DFT results

Formula, Space group, Theory, Result, measured
trigonal Sc2CF2, P-3m1, r²SCAN, mass density 3.70 g/cc; decomposition energy (negative if stable) -63 meV per atom; E_coh per atom 6.18 eV atom⁻¹, -
trigonal Hg3PtSe2F6, P-3m1, r2SCAN+D4, ΔH_f -1.2 eV atom⁻¹, -
tetragonal BaCu2As2, I4/mmm, r²SCAN, "smallest principal plasma frequency ħω_p 3.37 eV; α_sol (flat surface) 49 %; Q_LSP (−ε′/ε″) at 633 nm 0.00; optical reflectance for 633 nm light 34 %; T_vis (daylight, 10 nm thick film) 62 %; absolute reflectance anisotropy between polarizations at 633 nm 45 points", -
ZnBe3Se4, I-42m, r²SCAN, ΔH_f -0.9 eV atom⁻¹, -
SrB2H6, R-3, HSE06, calculated E_g 5.4 eV, -
LiGeBO4, R-3, r2SCAN+rVV10, cell volume per atom 10 Å^3/atom, LiGeBO4 (Fmm2): volume 9.97 Å³/atom (diffraction)
orthorhombic TiP2Se2S4, Fdd2, r2SCAN+rVV10, magnetization M 0.0 μB/atom, -
tetragonal ThSbAs, I4/mmm, PBEsol, 300 K nanowire resistivity for a square cross section 8 nm on a side 30.9 μΩ-cm, -